Computed values

[SevenNet-0 (machine-learned potential)] tetragonal BiTaO4 (I4_1/a, No. 88): volume = 13.7 Å³/atom; vs experiment: BiTaO4 (Pnna): volume 13.72 Å³/atom (diffraction)
[MACE-MPA-0 (machine-learned potential)] L12 TiPt3 (Pm-3m), -1.2% biaxial strain in the (001) plane: volume = 15.1 Å³/atom; vs experiment: unstrained TiPt3 (Pm-3m): volume 14.80 Å³/atom (diffraction)